DFT results

| formula | space group | system | theory | result | measured |
|---|---|---|---|---|---|
| zirconium(IV) chloride | P2/c | - | DFT (LDA) | theoretical band gap 3.45 eV | - |
| TaTiC2 | P4/mmm | neutral C vacancy (next to 4 Ta and 2 Ti), 32-atom cell | DFT-PBE | DOS near E_F (about ±0.4 eV) 0.287 states/eV per atom | - |
| tungsten diphosphide | C2/m | neutral vacant W site, 36 atoms per supercell | rSCAN | DOS near E_F (about ±0.4 eV) 0.283 states/eV per atom | - |
| CoFeNi | Imm2 | (010) facet, 7.0 Å thick | DFT-PBEsol | DOS near E_F (about ±0.2 eV) 1.177 states/eV per atom; degree of spin polarisation around E_F -69.12 %; maximum local spin moment 2.796 Bohr magnetons | - |
| cadmium(II) telluride | - | (110) facet, 6.9 Å thick | PET-OMAD-S+D3(BJ) (machine-learned potential) | surface energy 0.49 J/m2 | - |
| MoSe3TeW | C2/m | - | PBE+D3(BJ) | hole effective mass (harmonic mean over directions) 1.134 mₑ | - |
| Ga2SeTe | R3m | free-standing 2D crystal, 4-layer | vdW-DF2 | theoretical smallest direct gap 0.339 eV | GaTe0.5Se0.5 (alloy, monoclinic, C2/m): band gap = 1.8 eV (nanostructure, photoluminescence) |
| D024 HfPd3 | P63/mmc | neutral Hf vacancy (site 1 of 2), 32-atom cell, Hf-rich | DFT-PBEsol | formation energy 5.06 eV | - |
| bismuth oxyselenide | I4/mmm | (100) facet, 3.9 Å thick | DFT-PBEsol | EA 3.50 eV | - |
| lead sulphide | I4/mmm | neutral vacant Pb site, in-plane strain: +2.25% biaxial, plane: (001), cell size: 32 atoms, μ_Pb at the Pb-rich limit | PET-OMat-S (machine-learned potential) | formation energy 2.26 eV | - |
| WMoAl10 | P312 | - | DFT (LDA) | DOS near E_F (about ±0.4 eV) 0.190 states/eV per atom | - |
| monoclinic chromium trichloride | - | free-standing 2D crystal, 2-layer | rSCAN | theoretical band gap 2.44 eV | CrCl3 (C2/m): band gap = 2.68 eV (film, 1 layer, 4.3 K, scanning tunnelling spectroscopy) |